Task: estimate the r2SCAN meta-GGA result for P2ScY (space group P4/mmm, No. 123).
Answer: crystallographic density D_x 3.870 g/cm³, avg. NN distance r_NN 2.757 Å, average bond length from Sc to its 6 closest atoms 2.759 Å and average bond length from Y to its 6 closest atoms 2.759 Å

Task: estimate the r2SCAN meta-GGA result for ordered Ba0.5Sr1.5MgSb1.5As0.5 (space group Cm, No. 8).
Answer: crystallographic density D_x 4.316 g/cm³, avg. NN distance r_NN 2.994 Å, lattice constant a 17.44 Å, lattice constant b 4.689 Å, lattice parameter c 8.366 Å and conventional unit cell angle β 90.18 deg

Q: What does r2SCAN meta-GGA give for AgCu2Ni (space group Pmm2, No. 25)?
A: The crystallographic density D_x is 9.648 g/cm³, the avg. NN distance r_NN is 2.514 Å, the lattice constant a is 2.717 Å, the lattice constant b is 3.352 Å, the lattice parameter c is 5.549 Å and the ⟨d⟩ from the Ag site to its 12 NNs is 2.682 Å.

Q: What does DFT (PBEsol) give for ilmenite-type GeO3Zn?
A: The crystallographic density D_x is 6.214 g/cm³, the avg. NN distance r_NN is 1.904 Å, the lattice constant a is 4.987 Å and the average bond length from Zn to its 6 closest atoms is 2.145 Å.
When it is measured, a = 4.957, c = 13.86 Å (ilmenite type, high-pressure phase).

Task: estimate the r2SCAN meta-GGA result for BaFe2O6 (space group P-31m, No. 162) (remark: not the ground state).
Answer: crystallographic density D_x 4.768 g/cm³, avg. NN distance r_NN 1.929 Å, lattice constant a 4.895 Å, lattice parameter c 5.790 Å and average bond length from Fe to its 6 closest atoms 1.839 Å

Q: What does r2SCAN meta-GGA give for HfMoN4Zr2 (space group P2/m, No. 10)?
A: The crystallographic density D_x is 9.295 g/cm³, the avg. NN distance r_NN is 2.236 Å, the lattice constant a is 5.504 Å, the lattice constant b is 3.201 Å, the lattice parameter c is 5.527 Å and the conventional unit cell angle β is 109.8 deg.

Task: estimate the r2SCAN meta-GGA result for Cu2MnOSe3Sn (space group Cm, No. 8).
Answer: crystallographic density D_x 5.629 g/cm³, avg. NN distance r_NN 2.192 Å, lattice constant a 7.799 Å, lattice constant b 7.785 Å, lattice parameter c 6.620 Å and conventional unit cell angle β 125.6 deg

Q: What does r2SCAN meta-GGA give for PtRh2Cu (space group Cmmm)?
A: The crystallographic density D_x is 14.05 g/cm³, the avg. NN distance r_NN is 2.664 Å, the lattice constant a is 5.328 Å, the lattice constant b is 7.676 Å, the lattice parameter c is 2.685 Å and the ⟨d⟩ from the Cu site to its 12 NNs is 2.688 Å.

Task: estimate the r2SCAN meta-GGA result for KO2Cl (space group Cmcm).
Answer: crystallographic density D_x 2.478 g/cm³, avg. NN distance r_NN 1.881 Å, lattice constant a 6.149 Å, lattice constant b 6.330 Å, lattice parameter c 7.336 Å and ⟨d⟩ from the K site to its 8 NNs 2.916 Å
In the lab, KO2Cl (Cmcm) shows a = 6.145, b = 6.38, c = 7.375 Å (293 K, diffraction, on the paper's own axes).

Task: estimate the r2SCAN meta-GGA result for AsGa4N2Sb (space group Pmm2, No. 25).
Answer: crystallographic density D_x 5.777 g/cm³, avg. NN distance r_NN 2.151 Å, lattice constant a 3.224 Å, lattice constant b 8.165 Å, lattice parameter c 5.500 Å and average bond length from Ga to its 2 closest atoms 2.063 Å

Task: estimate the r2SCAN meta-GGA result for BeCd2Hg2Se5 (space group I-4m2, No. 119).
Answer: crystallographic density D_x 6.458 g/cm³, avg. NN distance r_NN 2.556 Å, lattice constant a 4.152 Å, lattice parameter c 30.72 Å and ⟨d⟩ from the Be site to its 4 NNs 2.351 Å

Task: estimate the r2SCAN meta-GGA result for ordered Cd0.75Mg0.25S0.75Te0.25 (space group P3m1, No. 156).
Answer: crystallographic density D_x 4.508 g/cm³, avg. NN distance r_NN 2.551 Å, lattice constant a 4.244 Å, lattice parameter c 13.82 Å and ⟨d⟩ from the Mg site to its 4 NNs 2.511 Å